Crystal, Symmetry, System, Method, Remark, Result, experiment
HfNb3O8, "Pmmm, orthorhombic", +0.8% (001) biaxial strain, r2SCAN meta-GGA, -, V/N 12 Å³ per atom, -
NaBiF2Cl2, P4mm, -, DFT (PBE), -, formation energy -1.9 eV atom⁻¹, -
Cd5Mg3S7Se, "R3m, rhombohedral", -, PET-MAD-S 1.6 (machine-learned potential), -, softest optical mode frequency at q = 0 (negative if unstable) 21.35 cm⁻¹, -
MgZn4CoO6, "P3m1, trigonal", -, RPBE, not the ground state, density of electronic states g(E) within roughly 0.4 eV on either side of the Fermi level 0.124 states/eV per atom; spin polarization around the Fermi energy -88.41 %; max. atomic spin moment ms 2.598 Bohr magnetons, -
AgSbS2, "R-3, rhombohedral", -, PET-MAD-S 1.6 (machine-learned potential), -, formation energy -0.3 eV atom⁻¹, "AgSbS2 (phase not stated): formation enthalpy -103 kJ/mol, or -0.267 eV/atom (298 K, EMF)"
HfNbGe2O8, "I-4, tetragonal", -, MACE-MPA-0 (machine-learned potential), -, G_VRH 88.81 GPa; Hill-averaged Young's modulus 232.5 GPa; elastic constant C11 379.4 GPa; elastic constant C12 148.7 GPa; elastic constant C13 127.1 GPa; elastic constant C33 284.8 GPa, -
MoO2Se, "P4/mmm, tetragonal", under 5 GPa pressure, DFT (PBE), -, volume strain εV -3.470 %, -
Zn2PBr, "R3m, rhombohedral", cell parameters taken from Zn2AsBr, HSEsol, -, theoretical band gap Eg 0.8 eV, -
TiPtSiGe, "Pmc2_1, orthorhombic", -, DFT (PBEsol), doubtful: it relaxed to a cell whose proportions differ from the given one's by over 8%, V/N 16 Å³ per atom, -
Mg2ZnO3, I4/mmm, "+1.6% biaxial strain in the (001) plane, other dimensions held", GLLB-SC, -, conduction-band effective mass 0.35 mₑ, -
InAlN2, "P3m1, trigonal", under 4.5 GPa pressure, PET-OMat-S (machine-learned potential), without LO-TO splitting, ω_max(Γ) 722 cm⁻¹, -
LaScGe, "I4/mmm, tetragonal", -, r2SCAN meta-GGA, without LO-TO splitting, ω_max(Γ) 240 cm⁻¹, -
Ga2AlSbAs2, "I-4m2, tetragonal", -, PBE+D4, without LO-TO splitting, ω_max(Γ) 362 cm⁻¹, -
Co, Fm-3m, -, WC, -, density of electronic states g(E) within roughly 0.2 eV on either side of the Fermi level 1.197 states/eV per atom; mean magnitude of the group velocity on the Fermi surface 3.694 10⁵ m/s; spin polarization around the Fermi energy -73.59 %; max. atomic spin moment ms 1.722 Bohr magnetons, "Co (cubic close-packed (fcc), nanocrystalline, Fm-3m): ordered moment 1.8 μB (film, 21.6 nm, for Co, 300 K, SQUID magnetometry)"
FeZn, "Pm-3m, cubic", -, optB88-vdW, doubtful: the cell is unstable against strain in DFT, elastic constant C11 86.90 GPa; elastic constant C12 182.5 GPa; elastic constant C44 124.9 GPa, -
Ba2OsAlO6, "Fm-3m, cubic", -, DFT (PBEsol), not the ground state, net magnetic moment μ 0.3 Bohr magnetons per atom, -
ScYN2, "C2, monoclinic", -, DFT (PBE), -, softest optical mode frequency at q = 0 (negative if unstable) 79.13 cm⁻¹, -
AgMnO2, P63/mmc, -, DFT (PBEsol), "not the ground state; doubtful: the run may have ended in a false, metastable or unconverged electronic or spin state", V/N 12 Å³ per atom, -
Ca3TiCAs2, "P-6m2, hexagonal", -, DFT (PBEsol), -, V/N 22 Å³ per atom, -
AgTaO3, R-3c, -, DFT (PBEsol), without LO-TO splitting, ω_max(Γ) 904 cm⁻¹, -
SiC, R-3m, -, DFT (PBE), -, theoretical band gap Eg 0.4 eV, "SiC (α, P63mc): band gap 3.1 eV (300 K)"
PdSe, "F-43m, cubic", -, DFT (PBEsol), -, ρ 6.984 g/cc; average nearest-neighbor distance 2.428 Å; lattice parameter a 5.607 Å; d_min(Pd–any atom) 2.428 Å, PdSe (P42/m): density 7.8 g/cm³
ZnSnF6, "Pm, monoclinic", +1% (100) biaxial strain, SevenNet-0+D3(BJ) (machine-learned potential), -, strain-induced change in total energy 0.740 meV per atom; average in-plane stress (tensile positive) 0.874 GPa, -
WMo, "Ama2, orthorhombic", -, EAM (force field), -, V/N 17 Å³ per atom, -